Computed values

| formula | symmetry | system | theory | result | measured |
|---|---|---|---|---|---|
| AlInLi2S3Se | P1, No. 1 | -0.8% biaxial strain in the (001) plane | HSE06 | length of lattice vector a 5.635 Å; unit cell dimension b 5.692 Å; lattice parameter c 6.749 Å; density 3.132 g/cm^3; mean nearest-neighbour (NN) spacing 2.345 Å; shortest Li nearest-neighbour distance 2.419 Å | - |
| AuPtTi | I4mm, No. 107 | - | PBEsol | length of lattice vector a 3.338 Å; lattice parameter c 8.513 Å; density 15.40 g/cm^3; mean nearest-neighbour (NN) spacing 2.690 Å | - |
| alpha-Sr2VO4 | I4/mmm | +2% biaxial strain in the (001) plane | r2SCAN | length of lattice vector a 3.869 Å; lattice parameter c 12.49 Å; density 5.154 g/cm^3; mean nearest-neighbour (NN) spacing 2.098 Å; shortest Sr nearest-neighbour distance 2.477 Å; longest Sr–neighbour distance in the first coordination sphere 2.740 Å | unstrained Sr2VO4 (I4/mmm): a = 3.827, c = 12.548 Å (powder, 20 K, high-resolution synchrotron XRD) |
| Ba2Cd2Au4ZnAg | C222 | - | r2SCAN | length of lattice vector a 6.336 Å; unit cell dimension b 12.38 Å; lattice parameter c 6.295 Å; density 9.822 g/cm^3; mean nearest-neighbour (NN) spacing 2.877 Å | - |
| Al2MoPt | P4/mmm, No. 123 | -1% biaxial strain in the (001) plane | r2SCAN | length of lattice vector a 4.125 Å; lattice parameter c 3.422 Å; density 9.837 g/cm^3; mean nearest-neighbour (NN) spacing 2.680 Å; shortest Pt nearest-neighbour distance 2.680 Å; longest Pt–neighbour distance in the first coordination sphere 3.422 Å | - |
| FrScTe2 | P63/mmc, No. 194 | - | HSE06 | length of lattice vector a 4.358 Å; lattice parameter c 17.88 Å; density 5.907 g/cm^3; mean nearest-neighbour (NN) spacing 3.187 Å | - |
| Mg3BN3 | P4/mmm | at 16 GPa | r2SCAN | length of lattice vector a 2.972 Å; lattice parameter c 7.589 Å; density 3.115 g/cm^3; mean nearest-neighbour (NN) spacing 1.709 Å; shortest Mg nearest-neighbour distance 1.961 Å; longest Mg–neighbour distance in the first coordination sphere 2.162 Å | Mg3BN3 (hexagonal, Mg3BN3(I), low-pressure phase, P63/mmc): density 2.39 g/cm³ |
| Al2BiP | I-42d, No. 122 | +3% uniaxial strain along [001] | r2SCAN | length of lattice vector a 5.856 Å; lattice parameter c 12.02 Å; density 4.735 g/cm^3; mean nearest-neighbour (NN) spacing 2.489 Å; shortest Bi nearest-neighbour distance 2.727 Å; longest Bi–neighbour distance in the first coordination sphere 2.727 Å | - |
| Ti2ZnN | Cmcm | - | r2SCAN | length of lattice vector a 2.993 Å; unit cell dimension b 16.23 Å; lattice parameter c 4.145 Å; density 5.779 g/cm^3; mean nearest-neighbour (NN) spacing 2.165 Å; mean bond length at the Zn site for 2-fold coordination 2.451 Å | - |
| O8Sr6Zr | Fm-3m, No. 225 | - | r2SCAN | length of lattice vector a 10.16 Å; density 4.714 g/cm^3; mean nearest-neighbour (NN) spacing 2.355 Å; shortest O nearest-neighbour distance 2.143 Å; longest O–neighbour distance in the first coordination sphere 2.541 Å | - |
| MgSe (magnesium selenide) | R3m, No. 160 | - | r2SCAN | length of lattice vector a 4.210 Å; lattice parameter c 30.71 Å; density 3.275 g/cm^3; mean nearest-neighbour (NN) spacing 2.571 Å | MgSe (phase not stated): density 4.21 g/cm³ |
| AlAsGa2P2 | I-4m2, No. 119 | - | r2SCAN | length of lattice vector a 3.912 Å; lattice parameter c 16.56 Å; density 3.975 g/cm^3; mean nearest-neighbour (NN) spacing 2.385 Å; shortest Ga nearest-neighbour distance 2.378 Å; longest Ga–neighbour distance in the first coordination sphere 2.431 Å | - |
| Ag3La4Zn | P4/mmm, No. 123 | at 8 GPa | r2SCAN | length of lattice vector a 3.673 Å; lattice parameter c 14.45 Å; density 8.046 g/cm^3; mean nearest-neighbour (NN) spacing 3.151 Å; shortest La nearest-neighbour distance 3.102 Å; longest La–neighbour distance in the first coordination sphere 3.697 Å | - |
| Al2AsSb | P-4m2, No. 115 | -1.5% uniaxial strain along [110] | r2SCAN | length of lattice vector a 4.171 Å; lattice parameter c 5.965 Å; density 4.011 g/cm^3; mean nearest-neighbour (NN) spacing 2.532 Å; shortest As nearest-neighbour distance 2.499 Å; longest As–neighbour distance in the first coordination sphere 2.499 Å | - |
| As3Ga5N2 | Imm2, No. 44 | - | r2SCAN | length of lattice vector a 3.677 Å; unit cell dimension b 18.38 Å; lattice parameter c 5.167 Å; density 5.720 g/cm^3; mean nearest-neighbour (NN) spacing 2.122 Å | - |
| Al3As4B3Sb2 | P3m1, No. 156 | -0.75% biaxial strain in the (0001) plane | r2SCAN | length of lattice vector a 3.782 Å; lattice parameter c 19.14 Å; density 4.599 g/cm^3; mean nearest-neighbour (NN) spacing 2.284 Å; shortest Sb nearest-neighbour distance 2.274 Å; longest Sb–neighbour distance in the first coordination sphere 2.518 Å | - |
| Ba2Ca6La3Sr | I4mm, No. 107 | - | r2SCAN | length of lattice vector a 6.205 Å; lattice parameter c 28.70 Å; density 3.065 g/cm^3; mean nearest-neighbour (NN) spacing 3.839 Å; shortest Ca nearest-neighbour distance 3.714 Å; longest Ca–neighbour distance in the first coordination sphere 4.560 Å | - |
| CuF4Sr | I4/mcm, No. 140 | - | r2SCAN | length of lattice vector a 5.659 Å; lattice parameter c 10.59 Å; density 4.447 g/cm^3; mean nearest-neighbour (NN) spacing 1.990 Å | a = 5.643, c = 10.672 Å (diffraction) |
| Pt5Ni | Amm2 | - | PBEsol | length of lattice vector a 4.556 Å; unit cell dimension b 8.126 Å; lattice parameter c 4.691 Å; density 19.78 g/cm^3; mean nearest-neighbour (NN) spacing 2.695 Å; mean bond length at the Ni site for 12-fold coordination 2.731 Å | - |
| AlLuNb2O8 | Cm, No. 8 | - | HSE06 | length of lattice vector a 12.72 Å; unit cell dimension b 3.855 Å; lattice parameter c 6.790 Å; density 5.372 g/cm^3; mean nearest-neighbour (NN) spacing 1.904 Å; β (conventional cell) 106.7 deg | - |
| CsNaHgF6 | P312 | - | r2SCAN | length of lattice vector a 5.853 Å; lattice parameter c 6.369 Å; density 4.134 g/cm^3; mean nearest-neighbour (NN) spacing 2.204 Å | - |
| Sn3NO4F3 | R3 | at 5 GPa | HSE06 | length of lattice vector a 10.71 Å; lattice parameter c 4.984 Å; density 4.938 g/cm^3; mean nearest-neighbour (NN) spacing 1.766 Å; shortest O nearest-neighbour distance 1.239 Å; longest O–neighbour distance in the first coordination sphere 2.098 Å | - |
| Be2BiSb3Si2 | C2, No. 5 | - | r2SCAN | length of lattice vector a 13.12 Å; unit cell dimension b 5.852 Å; lattice parameter c 5.871 Å; density 5.341 g/cm^3; mean nearest-neighbour (NN) spacing 2.492 Å; β (conventional cell) 116.5 deg | - |
| CsAu (caesium auride) | Fm-3m, No. 225 | - | HSE06 | length of lattice vector a 7.444 Å; density 5.313 g/cm^3; mean nearest-neighbour (NN) spacing 3.722 Å | CsAu (CsCl type, Pm-3m): density 7.065 g/cm³ |